Formula & Space group & System & Theory & Remark & Result & measured \\
\hline
tetragonal Si$_3$C & P$\bar{4}$m2, tetragonal & +0.8% biaxial strain in the (001) plane & vdW-DF3-opt2 & - & atomic volume 15.0 Å³ per atom & - \\
Hf2SnS2Se4 & P3m1 & +3% biaxial strain in the (0001) plane & r2SCAN+D3(BJ) & - & atomic volume 25.6 Å³ per atom & - \\
osbornite (titanium(III) nitride) & - & +1% biaxial strain in the (111) plane & MEAM (force field) & - & E(ε) − E(0) 3.594 meV/atom; mean in-plane normal stress in the tension-positive convention 5.918 GPa & - \\
tetragonal niobium diboride (NbB$_2$) & I4$_1$/amd, tetragonal & - & DFT-r2SCAN & - & phonon contribution to the basal-plane electrical resistivity at 300 K 9.198 micro-ohm cm; phonon-limited electrical resistivity ρ$_c$ at 300 K 10.02 micro-ohm cm; electron-phonon mass enhancement parameter λ 0.692; electron mean free path λ (300 K) 7.059 nm & NbB2 (P6/mmm): resistivity 12 μΩ cm (293 K), resistivity 12 μΩ cm (298 K, probably sintered sample), electron–phonon coupling constant 0.36 (polycrystal, by McMillan's formula, McMillan formula from calorimetric Tc and Debye temperature) \\
monoclinic SbNO & Cc, monoclinic & +0.5% biaxial strain in the (001) plane & DFT-r2SCAN & - & ε$_s$ 7.2 & - \\
ScCu2Ga4 & R-3m & - & DFT-r2SCAN & - & atomic volume 15.7 Å³ per atom & - \\
tetragonal AlAgSiSe$_4$ & I$\bar{4}$, tetragonal & - & DFT-r2SCAN & - & harmonic average of the effective mass of holes over crystal directions 1.140 m_0 & - \\
hexagonal NiRh$_2$Mo$_3$ & P$\bar{6}$m2, hexagonal & - & OFR2 & - & atomic volume 13.9 Å³ per atom & - \\
hexagonal TiTa$_4$N$_5$ & P$\bar{6}$m2, hexagonal & - & SevenNet-l3i5 (machine-learned potential) & - & atomic volume 10.8 Å³ per atom & - \\
monoclinic Ta$_3$Ti$_2$ & C2/m, monoclinic & - & DFT-HSE06 & - & Debye temperature (elastic) 279.6 K & - \\
CaY2O4 & Cmcm & - & OFR2 & - & theoretical E$_g$^dir 3.360 eV & - \\
monoclinic Ga$_2$Ag$_2$TeSe$_3$ & C2, monoclinic & - & DFT-r2SCAN & - & atomic volume 26.3 Å³ per atom & - \\
hexagonal HfScO$_2$ & P6$_3$/mmc, hexagonal & - & DFT-PBEsol & - & D(E) averaged from about 0.2 eV below to about 0.2 eV above E$_F$ 0.393 states/eV per atom & - \\
tetragonal Ni$_3$Nb$_2$Mg & P4/mmm, tetragonal & +1.6% biaxial strain in the (001) plane & DFT-r2SCAN & - & strain perpendicular to the (001) plane -1.673 % & - \\
RbK2TeH & P4/mmm & - & mBJ & - & theoretical band-gap energy 4.05 eV & - \\
hexagonal InAl$_2$P$_3$ & P6$_3$22, hexagonal & -3.6% biaxial strain in the (10-10) plane & DFT-PBEsol & without LO-TO splitting & highest Γ-point phonon frequency 389 cm^-1 & - \\